DFT results

Within GW (G0W0@PBE), vacancy-ordered double perovskite Cs2PtCl6 in Fm-3m is found to have a calculated direct gap Eg,dir of 4.353 eV. When Cs2PtCl6 (Fm-3m) is measured, the optical gap is 2.16 eV (powder).
cubic copper(I) oxide (Cu₂O) in Pn3̄m (at 12 gigapascals) was studied in r2SCAN meta-GGA, where its calculated direct gap Eg,dir equals 0.965 eV. In experiments on Cu2O (Pn-3m) at ambient pressure, the band gap is 2.17 eV (0 K, direct).